Simulation summary

Compound; Space group; Case; Theory; Remark; Cell volume per atom [A^3/atom]; observed
GaAl3O6; R32; -; DFT (PBE); -; 9.1; -
Y2Sc2InN5; R3m; -; DFT (PBE); -; 13.1; -
Nb5Ge3; I4/mcm, no. 140; -; DFT (r2SCAN); -; 16.8; -
NaBe2BO3F2; R32, no. 155; under an applied pressure of 5 GPa; DFT (r2SCAN); -; 8.6; NaBe2BO3F2 (C2) at ambient pressure: volume 10.66 Å³/atom (diffraction)
TiSiO4; Cmmm, no. 65; uniaxial strain ∥ [100]: -2.25%; rigid-ion Morse (force field); -; 9.3; -
ZrMo3Se3Te5; Pm; +2.25% biaxial strain in the (001) plane; PBE+D3(BJ); -; 23.7; -
MoCoSi; Amm2, no. 38; uniaxial strain ∥ [001]: +1%; DFT (PBEsol); -; 12.0; -
Te-I; -; -; PET-MAD-S 1.6 (machine-learned potential); -; 36.5; volume 33.77 Å³/atom (diffraction)
4H-ZnS; P63mc, no. 186; starting from P63mc structure 1; DFT (PBEsol); -; 19.1; volume 19.81 Å³/atom (4-layer polytype, diffraction)
Pb5MgS4Se2; Amm2; -; rev-vdW-DF2; -; 26.0; -
Cs3CdBr5; I4/mcm, no. 140; -; DFT (r2SCAN); -; 41.3; volume 40.29 Å³/atom (diffraction)
TiAlCu2; P4mm; -; EAM (force field); doubtful: it relaxed to a cell whose proportions differ from the given one's by over 8%; 14.7; TiAlCu2 (Fm-3m): volume 13.66 Å³/atom (diffraction)